[GGA-PBE] TiMoAl6 in C2/m: cell volume per atom = 15.5 Å^3/atom
[PET-OMat-S (machine-learned potential)] CsCl-type LuAu: cell volume per atom = 21.9 Å^3/atom [measured: volume 21.35 Å³/atom (diffraction)]
[GGA-PBEsol] Al7Ga2P3As6 in Cm: cell volume per atom = 22.0 Å^3/atom
[DFT-LDA] TaMo2SnSe4S4 in P3m1: cell volume per atom = 19.5 Å^3/atom
[PET-OMAD-S (machine-learned potential)] ordered Mg0.5Zn0.5Se in P3m1: cell volume per atom = 24.2 Å^3/atom
[SevenNet-l3i5 (machine-learned potential)] HfZr2N3 in Immm: cell volume per atom = 12.1 Å^3/atom
[GGA-PBE] Hf2SiGeO8 in Immm: cell volume per atom = 10.8 Å^3/atom
[GGA-PBEsol] YNi2 in Fd-3m: cell volume per atom = 14.7 Å^3/atom [measured: volume 15.36 Å³/atom (diffraction)]
[MACE-MPA-0 (machine-learned potential)] GaInO3 in R-3: cell volume per atom = 11.5 Å^3/atom [measured: GaInO3 (P63/mmc): volume 11.42 Å³/atom (diffraction)]
[PET-OMat-S (machine-learned potential)] In3GaTe4 in P-1: cell volume per atom = 30.2 Å^3/atom
[GGA-PBEsol] rocksalt TiC in Fm-3m: cell volume per atom = 9.9 Å^3/atom [measured: volume 10.13 Å³/atom (diffraction)]
[PET-OMat-S (machine-learned potential)] alpha-cristobalite-like CO2 in P41212: cell volume per atom = 7.8 Å^3/atom [measured: CO2 (Pa-3): volume 14.82 Å³/atom (150 K, diffraction)]
[GGA-PBE] ε-Ag3Sn in Pmmn: cell volume per atom = 19.4 Å^3/atom [measured: volume 18.49 Å³/atom (diffraction)]
[r²SCAN] ordered ZrSe1.25S0.75 in P1: cell volume per atom = 22.5 Å^3/atom
[GGA-PBEsol] ordered In0.4Al0.6As in R3m: cell volume per atom = 25.0 Å^3/atom
[PET-OMat-S (machine-learned potential)] Ta2AsP in P-6m2: cell volume per atom = 16.7 Å^3/atom
[GFN1-xTB (tight binding)] Ge: cell volume per atom = 24.4 Å^3/atom [measured: volume 22.63 Å³/atom (298 K, diffraction)]
[GGA-PBEsol] HfZrCu in I4mm: cell volume per atom = 18.4 Å^3/atom
[r²SCAN] LiGe2N3 in Cmc21: cell volume per atom = 11.2 Å^3/atom
[GGA-PBEsol] hexagonal LiIO3: cell volume per atom = 12.7 Å^3/atom [measured: volume 13.44 Å³/atom (diffraction)]
[PBE+D3(BJ)] HfO2 in P-3m1: cell volume per atom = 13.9 Å^3/atom [measured: HfO2 (P21/c): volume 11.53 Å³/atom (diffraction)]
[GGA-PBEsol] ordered Al0.25Ga0.75N in P-43m: cell volume per atom = 11.1 Å^3/atom
[GGA-PBE] SiGe in C2/m: cell volume per atom = 22.0 Å^3/atom
[MACE-MPA-0 (machine-learned potential)] Mg4CdO5 in R-3m: cell volume per atom = 10.4 Å^3/atom
[GGA-PBE] GaSc2SbSeTe5 in Pm: cell volume per atom = 31.4 Å^3/atom
[GGA-PBE] SrI2 in Pnma: cell volume per atom = 44.9 Å^3/atom [measured: volume 42.38 Å³/atom (diffraction)]
[GFN1-xTB (tight binding)] zinc-blende BP in F-43m: cell volume per atom = 12.0 Å^3/atom [measured: volume 11.68 Å³/atom (diffraction)]
[GGA-PBE] L10 PdZn in P4/mmm: cell volume per atom = 14.4 Å^3/atom [measured: volume 14.06 Å³/atom (diffraction)]
[PET-OMat-S (machine-learned potential)] LiFe6Si4 in R-3m: cell volume per atom = 11.8 Å^3/atom
[r²SCAN] B1 InN: cell volume per atom = 12.7 Å^3/atom [measured: InN (P63mc): volume 15.39 Å³/atom (diffraction)]
[SevenNet-l3i5 (machine-learned potential)] ordered Cd0.5Hg0.5Te in P3m1: cell volume per atom = 36.8 Å^3/atom
[r²SCAN] Al: cell volume per atom = 15.9 Å^3/atom [measured: volume 16.41 Å³/atom (diffraction)]